Calculated properties

crystal, space group, case, theory, result, expt.
calcium cadmium molybdenum oxide (CaCdMo2O8), "I-4, #82", (100)-plane biaxial strain: +0.5%, PBEsol, "energy relative to the unstrained cell 0.184 meV/atom; mean in-plane stress, positive in tension 0.664 GPa", -
CuAl2-type Ta2Ni, "I4/mcm, #140", -, EAM (force field), volume 15.4 Å³ per atom, volume 15.55 Å³/atom (diffraction)
ordered Mg0.5Zn0.5WO4, "P2, #3", under uniaxial strain of -1.2% in the [001] direction, PET-OMAD-S+D3(BJ) (machine-learned potential), volume 10.7 Å³ per atom, -
In2GaPAs2, "Cm, #8", "+2% biaxial strain parallel to (001), zero out-of-plane strain", SevenNet-l3i5 (machine-learned potential), lowest optical phonon at the zone centre (negative if imaginary) 67.73 cm⁻¹, -
Al6NP5, "C222, #21", -, GFN1-xTB (tight binding), volume 19.9 Å³ per atom, -
HfNiPb, F-43m, -, PET-OMat-S (machine-learned potential), longitudinal speed of sound in a polycrystal 4.086 km/s; transverse speed of sound in a polycrystal 2.307 km/s; elastic Debye temperature 282.0 K, -
lanthanum scandium bismuth oxide (LaSc2BiO6), "R3, #146", -, PBEsol, lattice constant a 5.714 Å; lattice constant c 14.13 Å; density 6.654 g/cm³; mean distance to the nearest neighbour 2.121 Å, -
ordered CuGa0.5Al0.5Se2, "I-4, #82", under uniaxial strain of -0.5% in the [001] direction, PBE, calculated band gap 0.40 eV, "unstrained CuGa0.5Al0.5Se2 (alloy): band gap 2.21 eV (single crystal, 10 K, from A exciton series, wavelength-modulated reflectivity)"
ordered Hf0.5Ti0.5B, "P21/m, #11", (001)-plane biaxial strain: +1%, AM05, density of states within about 0.2 eV of the Fermi level 0.518 states/eV per atom, -
hexagonal mercury oxide, -, (0001)-plane biaxial strain: +0.75%, PBE+D3(BJ), volume 17.1 Å³ per atom, unstrained HgO (Imm2): volume 16.13 Å³/atom (diffraction)
Ga5P2As3, Cm, -, GFN1-xTB (tight binding), volume 23.3 Å³ per atom, -
Ga6SbAs5, "P3m1, #156", -, GFN1-xTB (tight binding), bulk modulus 56 GPa, -
Ga4Al2SbPAs4, "C2, #5", (001)-plane biaxial strain: -2%, PET-MAD-S 1.6+D3(BJ) (machine-learned potential), "energy relative to the unstrained cell 6.286 meV/atom; mean in-plane stress, positive in tension -2.243 GPa", -
ordered Hf0.5Ti0.5O, "R-3m, #166", -, r²SCAN, density of states within about 0.2 eV of the Fermi level 0.606 states/eV per atom; mean Fermi velocity 4.026 10⁵ m/s, -
rhombohedral KNbO3, R3m, +1.6% biaxial strain in the (0001) plane, HSE06@PBE, calculated smallest direct gap 5.368 eV, -
WC-type niobium(III) nitride, -, at a pressure of 4 GPa, PBEsol, lowest optical phonon at the zone centre (negative if imaginary) 536.6 cm⁻¹, -